[PET-MAD-S 1.6 (machine-learned potential)] Zr4TlCdC2 (P-6m2) (remark: without LO-TO splitting): ω_max(Γ) = 535 1/cm
[DFT-PBEsol] TiRuPtAl (I-4m2) (remark: without LO-TO splitting): ω_max(Γ) = 329 1/cm
[SevenNet-0 (machine-learned potential)] Cd₃GeO₄ (P1, no. 1) (remark: without LO-TO splitting): ω_max(Γ) = 670 1/cm
[DFT-PBEsol] InAl₃NSb₃ (Pmm2, no. 25) (remark: without LO-TO splitting): ω_max(Γ) = 363 1/cm
[PET-OMat-S (machine-learned potential)] PbCrF6 (R-3) (remark: without LO-TO splitting): ω_max(Γ) = 594 1/cm
[rVV10] NbRe2Se2Te4 (P3m1) (remark: without LO-TO splitting): ω_max(Γ) = 262 1/cm
[DFT-PBEsol] CaBeAsH (P3m1, no. 156) (remark: without LO-TO splitting): ω_max(Γ) = 1425 1/cm
[PET-OMat-S (machine-learned potential)] FeAg₉Zn₂ (P4/mmm, no. 123) (remark: without LO-TO splitting): ω_max(Γ) = 170 1/cm
[MACE-MPA-0 (machine-learned potential)] TiMnIrPt (Pmmm, no. 47) (remark: without LO-TO splitting): ω_max(Γ) = 252 1/cm
[DFT-PBEsol] CrRh₆Ag (P4/mmm, no. 123) (remark: without LO-TO splitting): ω_max(Γ) = 252 1/cm
[hybrid DFT (HSE06)] NbAgGe₂ (P4/nmm, no. 129) (remark: without LO-TO splitting): ω_max(Γ) = 258 1/cm
[PET-OMAD-S (machine-learned potential)] B4Al2PSb5 (P3m1) (remark: without LO-TO splitting): ω_max(Γ) = 651 1/cm
[SevenNet-0 (machine-learned potential)] La₃CuPbS₇ (P6₃, no. 173) (remark: without LO-TO splitting): ω_max(Γ) = 304 1/cm
[PET-OMat-S (machine-learned potential)] Ta₅Mn₄Co (P4/mmm, no. 123) (remark: without LO-TO splitting): ω_max(Γ) = 284 1/cm
[DFT-PBEsol] SrZnBiH (P3m1, no. 156) (remark: without LO-TO splitting): ω_max(Γ) = 1255 1/cm
[rVV10] C₁₈H₁₀Cl₂ (P1̄, no. 2), at 4 gigapascals (remark: without LO-TO splitting): ω_max(Γ) = 3150 1/cm
[SevenNet-l3i5 (machine-learned potential)] MgCd₄STe₄ (I4̄m2, no. 119) (remark: without LO-TO splitting): ω_max(Γ) = 240 1/cm
[PET-OMat-S (machine-learned potential)] Pd4Ag3Sn2 (C2/m) (remark: without LO-TO splitting): ω_max(Γ) = 172 1/cm
[PET-OMat-S+D3(BJ) (machine-learned potential)] FeC₄N₆ (P4₂/mnm, no. 136) (remark: without LO-TO splitting): ω_max(Γ) = 2370 1/cm
[PET-MAD-S 1.6 (machine-learned potential)] Bi₂YS₄I (C2/m, no. 12) (remark: doubtful: it relaxed to a cell whose proportions differ from the given one's by over 8%; without LO-TO splitting): ω_max(Γ) = 285 1/cm
[MACE-MPA-0 (machine-learned potential)] Rh₇Sn₃ (C2/m, no. 12) (remark: without LO-TO splitting): ω_max(Γ) = 209 1/cm
[PET-OMat-S (machine-learned potential)] Pd₃Ni₃Ag₂AuGa₆ (R3, no. 146) (remark: without LO-TO splitting): ω_max(Γ) = 271 1/cm
[DFT-PBEsol] Ti2GeAs3 (P-4m2) (remark: without LO-TO splitting): ω_max(Γ) = 288 1/cm
[MACE-MPA-0 (machine-learned potential)] V₄C₃O (R3̄m, no. 166) (remark: without LO-TO splitting): ω_max(Γ) = 609 1/cm
[PET-OMAD-S (machine-learned potential)] La₃Al₂In₄ (C2/m, no. 12) (remark: without LO-TO splitting): ω_max(Γ) = 257 1/cm
[WC] Ti₂MoAl (P4/mmm, no. 123) (remark: without LO-TO splitting): ω_max(Γ) = 316 1/cm
[PET-OMAD-S (machine-learned potential)] Zr₆AlSi (P6̄m2, no. 187) (remark: without LO-TO splitting): ω_max(Γ) = 298 1/cm
[SevenNet-l3i5 (machine-learned potential)] BaCaScTiO₆ (F4̄3m, no. 216) (remark: without LO-TO splitting): ω_max(Γ) = 763 1/cm
[DFT (LDA)] LiIrS2 (P-3m1) (remark: without LO-TO splitting): ω_max(Γ) = 367 1/cm
[DFT-PBEsol] Pb₂SnSeTe₂ (Immm, no. 71) (remark: without LO-TO splitting): ω_max(Γ) = 122 1/cm
[MACE-MPA-0 (machine-learned potential)] Na2TaBiO6 (R3) (remark: without LO-TO splitting): ω_max(Γ) = 773 1/cm
[optB88-vdW] tetragonal magnesium fluoride (remark: doubtful: the differences between the cells may be largely numerical noise or rounding; without LO-TO splitting): ω_max(Γ) = 511 1/cm [expt.: highest zone-centre phonon = 511.2 cm⁻¹ (rutile, single crystal, 300 K, Raman spectroscopy)]